DFT results

NbVCN (P3m1), under biaxial strain of +3% in the (0001) plane; GGA-PBEsol; cell volume per atom 10 Å³/atom
ordered Mg0.5Zn0.5O (P3m1), under biaxial strain of +3% in the (0001) plane; vdW-DF-C09 (remark: doubtful: it relaxed to a cell whose proportions differ from the given one's by over 8%); cell volume per atom 11 Å³/atom
AgW3 (P2/m), uniaxial strain ∥ [010]: -3%; PET-OMat-S (machine-learned potential); cell volume per atom 16 Å³/atom
HgCd6SeTe6 (Cm); r²SCAN; cell volume per atom 34 Å³/atom
trigonal tellurium (P3121), at p = 3 GPa; PBE+rVV10L; cell volume per atom 31 Å³/atom; vs measured: Te (P3121) at ambient pressure: volume = 33.99 Å³/atom (diffraction)
SnHfO4 (P-3m1); GGA-PBEsol; cell volume per atom 29 Å³/atom
vacancy-ordered double perovskite potassium hexabromoosmate(IV), uniaxial strain ∥ [001]: -1%; GGA-PBEsol; cell volume per atom 29 Å³/atom; vs measured: unstrained K2OsBr6 (Fm-3m): volume = 30.35 Å³/atom (diffraction)
tetragonal PTO, under biaxial strain of +2% in the (110) plane; GGA-PBE; cell volume per atom 14 Å³/atom; vs measured: unstrained PbTiO3 (P4mm): volume = 12.66 Å³/atom (90 K, diffraction)